Calculated properties

| compound | space group | method | remark | formation energy [eV per atom] | expt. |
|---|---|---|---|---|---|
| CaC2-type LuC<sub>2</sub> | - | BEEF-vdW, with its ensemble's spread | - | -0.18 | formation enthalpy -117 kJ/mol (298 K) |
| antifluorite Mg<sub>2</sub>Ge | Fm-3m | GGA-PBE | - | -0.27 | formation enthalpy -115 kJ/mol |
| cubic BaTiO<sub>3</sub> | - | BEEF-vdW | - | -3.14 | BaTiO3 (P4mm): formation enthalpy -1659.8 kJ/mol (298 K) |
| half-Heusler YPtSb | - | rev-vdW-DF2 | - | -1.21 | - |
| Ba<sub>4</sub>Ga<sub>4</sub>SnSe<sub>12</sub> | P-42<sub>1</sub>c | r²SCAN+D4 | - | -1.39 | - |
| β-Ba<sub>2</sub>TiO<sub>4</sub> | - | rev-vdW-DF2 | - | -3.21 | formation enthalpy -2243 kJ/mol |
| K2Zn(CN)4 | Fd-3m | BEEF-vdW | - | -0.23 | formation enthalpy -100 kJ/mol (298 K) |
| ReCl<sub>3</sub> | R-3m | GGA-PBE | it relaxed far from the starting structure | -0.73 | formation enthalpy -263.6 kJ/mol (hexagonal, 298 K) |
| Hf<sub>5</sub>Sn<sub>3</sub> | P6<sub>3</sub>/mcm | optB88-vdW | - | -0.35 | - |
| YNiC<sub>2</sub> | Amm2 | BEEF-vdW | - | -0.33 | - |
| KNb3O8 | Cmcm | LAK | - | -2.94 | - |
| Zr5Pb3 | P63/mcm | HSEsol | - | -0.44 | formation enthalpy -404 kJ/mol (give or take 0.032, by direct synthesis calorimetry) |
| Ca3Al2Si3O12 | Ia-3d | r²SCAN0 | - | -3.37 | formation enthalpy -6636.5 kJ/mol (grossular, 298 K, derived from experimental results) |
| claudetite (As<sub>2</sub>O<sub>3</sub>) | - | HSE06 | - | -1.21 | formation enthalpy -312.8 kcal/mol for As4O6, or -1.356 eV/atom (monoclinic, 298 K) |
| NdIr<sub>2</sub> | Fd-3m | revPBE | - | -0.68 | formation enthalpy -203 kJ/mol (give or take 0.016, by direct synthesis calorimetry) |
| ErPt<sub>2</sub> | Fd-3m | optB86b-vdW | - | -1.12 | formation enthalpy -323.3 kJ/mol (powder, direct synthesis calorimetry) |